* Ge1 Ni2 Si1(010) surface (space group Pmc2₁), film thickness 17.2 Å: DFT-PBE work function 4.36 eV
* Se4 Sn1 Ta1 (space group P2/m), freestanding sheet, 2-layer-thick film: PBE+D3(BJ) work function 5.29 eV
* rock-salt InN(001) surface, film thickness 9.3 Å: DFT-PBEsol (remark: doubtful) work function 4.31 eV
* Mo1 P4(010) surface (space group C2/c), film thickness 11.1 Å: DFT-PBE work function 3.85 eV
* Co2 Ge1 Ni1 Si1(112̄0) surface (space group P3m1), film thickness 7.6 Å: DFT-PBE work function 4.79 eV
* WMoSi4 (space group C2/m), (100) surface, 3.9 Å film: DFT-PBEsol work function 4.47 eV
* Ba-122 (BaFe₂As₂), (101) surface plane, film thickness 7.6 Å: DFT-PBE work function 3.17 eV; vs experimental value: BaFe2As2 (122-type iron arsenide, I4/mmm): work function 1.8 eV ((001) face, photoemission spectroscopy)
* α′-CoFe(110) surface, film thickness 11.9 Å: DFT-PBEsol work function 4.96 eV
* Al3 Co1, (111)-oriented film, about 11 Å thick, with indium in place of the outermost aluminum: DFT-PBE work function 3.66 eV
* W(110) surface, film thickness 11.2 Å: rev-vdW-DF2 work function 5.02 eV; vs experimental value: work function 5.3 eV (single crystal, (110) face, Richardson work function, from slope of Richardson plot, thermionic emission)
* Ge4 Sc1 V1(110) surface (space group F222), film thickness 8.7 Å: DFT-PBEsol work function 4.11 eV
* Nb1 P2 Ta1(010) surface (space group Imm2), film thickness 5.0 Å: DFT-r2SCAN work function 4.67 eV
* Ge4 S5 Se3, freestanding sheet: DFT-PBEsol (remark: doubtful) work function 5.65 eV
* Zr5CN4 (space group I4/mmm), (110) surface, 6.9 Å film: DFT (LDA) work function 3.03 eV
* Hf1 N2 Zr1(010) surface (space group C2/m), film thickness 8.0 Å: DFT-PBE work function 3.18 eV
* VO2, (100) film, about 11 Å thick: vdW-DF-C09 work function 5.65 eV